Computed values

Task: estimate the BLYP result for ZrGeTe4 [Cmc21] (remark: it relaxed far from the starting structure).
Answer: lattice constant a 4.141 Å, lattice constant b 31.986 Å and lattice constant c 11.509 Å
Measurements on it find a = 3.986, b = 15.95, c = 11.021 Å (orthorhombic layered, single crystal XRD, on the paper's own axes).

Task: estimate the r²SCAN+D3 result for chalcopyrite copper gallium telluride.
Answer: formation energy -0.3 eV/atom
Experimentally, CuGaTe2 (I-42d) has a formation enthalpy of -168.2 kJ/mol.

Q: What does HSE06+D3 give for NaSc(SeO3)2 [Pnma]?
A: The calculated least direct gap is 5.42 eV.
Measurements on it find an optical gap of 5.5 eV (298 K, UV-vis diffuse reflectance).

Task: estimate the HSEsol result for CsGdZnTe3 [Cmcm, no. 63].
Answer: formation energy -1.3 eV/atom

Q: What does HSE06+D3 give for NaNO2 (sodium nitrite) [Imm2, no. 44]?
A: The lattice constant a is 3.470 Å, the lattice constant b is 5.364 Å and the lattice constant c is 5.493 Å.
Measurements on it find a = 3.502, b = 5.379, c = 5.521 Å (30 K, diffraction, on the paper's own axes).

Task: estimate the B3LYP result for rock-salt ZrN [Fm-3m].
Answer: isotropic shear modulus 150 GPa, isotropic Young's modulus 377 GPa, isotropic Poisson's ratio 0.254, elastic constant C11 524 GPa, elastic constant C12 122 GPa and elastic constant C13 122 GPa
As measured, it has a shear modulus of 160 GPa, a Young's modulus of 500 GPa (cubic), a Poisson's ratio of 0.22 (sound velocity), a C11 of 471 GPa (295 K, neutron scattering) and a C12 of 88 GPa (295 K, neutron scattering).

Task: estimate the PBE+D3 result for CuP2 (copper diphosphide) [P2_1/c, no. 14].
Answer: lattice constant a 5.744 Å, lattice constant b 4.752 Å, lattice constant c 7.420 Å and cell angle β 113.01 degrees
Measurements on it find a = 5.8, b = 4.806, c = 7.526 Å (X-ray diffraction, on the paper's own axes).

Q: What does B3LYP give for alpha-PbAlO(BO3)?
A: The elastic constant C33 is 130 GPa, the elastic constant C44 is 77.9 GPa and the elastic constant C66 is 55.0 GPa.

Q: What does DD-r²SCANH with spin-orbit coupling give for phenacite-type zinc germanate (with r2SCAN cell and atomic positions)?
A: The calculated least direct gap is 5.67 eV.
As measured, Zn2GeO4 (R-3) has a band gap of 4.68 eV.

Task: estimate the r²SCANh result for Nb4AlC3 [P63/mmc].
Answer: lattice constant a 3.137 Å and lattice constant c 24.181 Å
In the lab, it shows a = 3.13, c = 24.12 Å.

Q: What does PBEsol give for NbCo3 [P6_3mc, no. 186]?
A: The formation energy is -0.1 eV/atom.
Measurements on NbCo3 (phase not stated) find a formation enthalpy of -14.1 kcal/mol (298 K).

Task: estimate the PBE+D3 result for post-perovskite CaPtO3.
Answer: elastic constant C33 312 GPa, elastic constant C44 66.4 GPa and elastic constant C66 85.2 GPa